GGA-PBEsol gives Mg1 O2 Sn1 in P2₁/m a theoretical electronic band gap of 1.71 eV. GGA-PBEsol gives Ag1 Ru3(110) surface in P4/mmm (d_slab = 5.7 Å) a theoretical electronic band gap of 0.00 eV. optB88-vdW predicts that Ba1 C1 I1 N1 S1 in P2₁/m has a theoretical electronic band gap of 3.44 eV. HSE03 gives Al1 Ga1 In3 P5(112̄0) surface in R3m (d_slab = 8.1 Å) a theoretical electronic band gap of 1.90 eV. GGA-PBE gives Mo1 S1 Se1 in P3̄m1 a theoretical electronic band gap of 0.55 eV. In the lab, Mo1 S1 Se1 (P3m1) shows a band gap of 1.96 eV (film, 1 layer, 13 K, scanning tunnelling spectroscopy). GGA-PBEsol predicts that Al2 N1 P1(101̄0) surface in R3̄m (d_slab = 4.5 Å) has a theoretical electronic band gap of 0.00 eV. r2SCAN+D4 gives a sheet of Sb2S3 in R-3m (1 layer) a theoretical electronic band gap of 0.98 eV. When bulk Sb2S3 (antimonite, Pnma) is measured, the band gap is 1.7 eV. HSE06@PBE predicts that a free-standing 2D crystal of As2 S3 in P1̄ (1-layer slab) has a theoretical electronic band gap of 3.14 eV. As measured, bulk As2 S3 (phase not stated) has a band gap of 2.6 eV. HSE predicts that a free-standing 2D crystal of Ge1 Sb2 Te4 in R3m (1-layer slab) has a theoretical electronic band gap of 0.47 eV. rev-vdW-DF2 predicts that a free-standing 2D crystal of 2H-WTe₂ in P6₃/mmc (4-layer) has a theoretical electronic band gap of 0.88 eV. Experimentally, WTe2 (1T' monolayer, Pmn21) has a band gap of 0.06 eV (monolayer, film, doped, ARPES). r²SCAN gives the (001) surface of SnSi3 in Cmcm (8.0 Å film, hydrogen-capped) a theoretical electronic band gap of 1.40 eV. GGA-PBE gives Ag1 Al6 Ni3 in P3̄m1 a theoretical electronic band gap of 0.00 eV.